Formula  Space group  Theory  Remark  Volume [Å³ per atom]  experiment
Sr2PbB3P3O15  C2  HSE  -  11.8  -
PdPt5CoAl2  Fmm2  EAM (force field)  -  14.6  -
Pt5Ga3  Pbam  PET-OMat-S (machine-learned potential)  -  15.3  Pt5Ga3 (Cmmm): volume = 14.74 Å³/atom (diffraction)
NpIrSn  P-62m  SevenNet-0 (machine-learned potential)  -  21.3  -
Ru2Ni3Al2Si3  Amm2  MACE-MPA-0 (machine-learned potential)  -  12.0  -
Lu3ScIn2F14  Imm2  SevenNet-0 (machine-learned potential)  -  16.2  -
U2ReAl3  P63/mmc  r²SCAN  doubtful  18.7  -
EuC2 (europium dicarbide)  I4/mmm  r²SCAN  -  16.7  EuC2 (C2/c): volume = 18.70 Å³/atom (298 K, diffraction)
InSbS2  R-3m  MACE-MPA-0 (machine-learned potential)  -  25.5  -
NdTe2 (neodymium ditelluride)  P4/nmm  optPBE-vdW  -  31.7  volume = 29.30 Å³/atom (diffraction)
Pb3S2I2  C2/m  r²SCAN  -  35.7  -
Co3CuAl4  P2/m  r²SCAN  -  11.9  -
α-HGaO2  -  SevenNet-0 (machine-learned potential)  -  8.5  volume = 8.21 Å³/atom (303 K, diffraction)
Al6P5Sb  C2  r²SCAN+D3(BJ)  -  21.5  -
Sr4AuGa  P4/mmm  PET-OMat-S (machine-learned potential)  -  37.3  -
CuInSiSe4  C2  r²SCAN  -  25.2  -
TaVGe  Pnma  MACE-MPA-0 (machine-learned potential)  -  15.1  -
Sc3Cu  Pnma  MACE-MPA-0 (machine-learned potential)  -  20.8  -
SrAu2Zn2  P4/nmm  r²SCAN  -  21.3  -
Ni2CuSn  Pmmm  r²SCAN  -  13.0  Ni2CuSn (Fm-3m): volume = 13.05 Å³/atom (diffraction)
Ti4CrGa3  I4/mmm  r²SCAN  -  15.0  -
Ti3V2C5  C2/m  GGA-PBEsol  -  9.4  -
Ag6GeSO8  I41/amd  r²SCAN  -  13.9  volume = 14.42 Å³/atom (diffraction)
MgNiSi  Pnma  r²SCAN  -  14.1  -